triclinic lithium manganese(III) oxide (LiMnO$_{2}$) [P$\bar{1}$, #2], (001) biaxial strain, ε = -3% / MACE-MPA-0+D3(BJ) (machine-learned potential) / volume per atom: 9 Å³/atom; vs experiment: unstrained LiMnO2 (Pmmn): volume = 9.23 Å³/atom (diffraction)
Ga2PAs [P3m1] / DFT-HSE06 / calculated E$_{g}$^dir: 1.504 eV; vs experiment: GaP0.5As0.5 (alloy, F-43m): smallest direct gap = 2.04 eV (polycrystal, 1e+17 carriers per cm³, 300 K, electroreflectance)
WS2, sheet / LAK (remark: without LO-TO splitting) / highest-frequency Γ mode without LO–TO splitting: 431 1/cm
simple cubic Bi [Pm-3m] / DFT-PBE / volume per atom: 35 Å³/atom; vs experiment: Bi (R-3m): volume = 35.38 Å³/atom (diffraction)
Re4SSeTe6 [No. 156] / DFT-HSE06 / highest spin magnetic moment among all atomic sites: 1.166 μ_B
monoclinic Ru$_{2}$TiWO$_{8}$ [P2/m, #10], uniaxial [001] strain of +1.5%, laterally clamped / DFT-PBEsol / density of states within about 0.4 eV of the Fermi energy: 0.519 states/eV per atom / strain energy: 2.224 meV per atom / uniaxial stress (tension positive): 4.998 GPa
orthorhombic LiSbO$_{2}$ [Pmma, #51] / DFT-PBE / unit-cell edge length a: 4.214 Å / lattice parameter b: 4.297 Å / unit-cell edge length c: 6.271 Å / ρ: 4.700 g/cm3 / average distance from each atom to its closest neighbor: 2.042 Å / shortest Sb–neighbor distance in the first coordination shell: 2.152 Å
trigonal MoSTe [P3m1, #156], (0001) biaxial strain, ε = +1% / PBE+D3(BJ) / strain component in the direction normal to (0001): -0.417 %